Calculated properties

## Pb2PtSeS2 (C2/c)
hybrid DFT (HSE06) results
average volume per atom: 24.0 Å³/atom

## KScO2 (P6_3/mmc, hexagonal)
hybrid DFT (HSE06) results
remark: doubtful: it includes the strain energy of another functional's geometry
E_form: -2.88 eV atom⁻¹

## NbPdS2 (R-3m)
AM05 results
mean density of states in a window of roughly ±0.2 eV centred on E_F: 0.298 states/eV per atom
mean Fermi velocity ⟨v_F⟩: 4.985 10⁵ m/s

## PbFeO3 (Pm-3m, cubic)
WC results
mean density of states in a window of roughly ±0.2 eV centred on E_F: 0.267 states/eV per atom
spin polarization around the Fermi energy: -6.03 %
largest local magnetic moment (spin contribution): 2.914 μ_B
experiment: PbFeO3 (charge-ordered orthorhombic perovskite superstructure, Cmcm): ordered moment = 3.8 μB (for Fe, 2 K, neutron powder diffraction)